{"compound": "LiNb2O4", "space_group": "Fd-3m", "method": "PBEsol", "volume per atom [Å³ per atom]": 11}
{"compound": "ZrSiO4", "space_group": "P63mc", "lab value": "ZrSiO4 (I41/amd): volume 10.91 Å³/atom (diffraction)", "method": "SevenNet-0 (machine-learned potential)", "volume per atom [Å³ per atom]": 24}
{"compound": "CdHgTe2", "space_group": "P-4m2, no. 115", "method": "PET-MAD-S 1.6 (machine-learned potential)", "volume per atom [Å³ per atom]": 35}
{"compound": "nickel monoxide (NiO)", "space_group": "R-3m, no. 166", "lab value": "NiO (Fm-3m): volume 9.12 Å³/atom (diffraction)", "method": "SevenNet-l3i5 (machine-learned potential)", "volume per atom [Å³ per atom]": 9}
{"compound": "TiWSe5", "space_group": "I4mm, no. 107", "method": "PBE", "volume per atom [Å³ per atom]": 38}
{"compound": "ZrW2MoS8", "space_group": "P-6m2", "method": "PBE+D3(BJ)", "volume per atom [Å³ per atom]": 18}
{"compound": "Sc3TiAl2O9", "space_group": "P4/mmm, no. 123", "method": "SevenNet-l3i5 (machine-learned potential)", "volume per atom [Å³ per atom]": 10}
{"compound": "MoReSe3Te", "space_group": "P3m1, no. 156", "method": "rev-vdW-DF2", "volume per atom [Å³ per atom]": 22}
{"compound": "In2GaAl3Sb6", "space_group": "P3m1, no. 156", "method": "PET-OMat-S (machine-learned potential)", "volume per atom [Å³ per atom]": 32}
{"compound": "hafnium titanate (HfTiO4)", "space_group": "C2/m, no. 12", "method": "PBEsol", "volume per atom [Å³ per atom]": 13}
{"compound": "Sc2AlN3", "space_group": "Immm", "method": "PET-OMAD-S (machine-learned potential)", "volume per atom [Å³ per atom]": 10}
{"compound": "AlGa3N2Sb2", "space_group": "Cm, no. 8", "system": "pressurized to 4.5 GPa", "method": "SevenNet-l3i5 (machine-learned potential)", "volume per atom [Å³ per atom]": 16}
{"compound": "TaWC2", "space_group": "P3m1, no. 156", "system": "-1.2% uniaxial strain parallel to [1-100]", "method": "PBE", "volume per atom [Å³ per atom]": 13}
{"compound": "aluminium (Al)", "lab value": "volume 16.41 Å³/atom (diffraction)", "method": "PET-MAD-S 1.6 (machine-learned potential)", "volume per atom [Å³ per atom]": 16}
{"compound": "KLaSn2O6", "space_group": "P4/mmm", "system": "+3% biaxial strain in the (001) plane", "method": "PBEsol", "volume per atom [Å³ per atom]": 14}
{"compound": "bismuth scandium oxide (BiScO3)", "space_group": "R3c, no. 161", "system": "pressurized to 5 GPa", "lab value": "BiScO3 (C2) at ambient pressure: volume 13.73 Å³/atom (diffraction)", "method": "PBEsol", "volume per atom [Å³ per atom]": 13}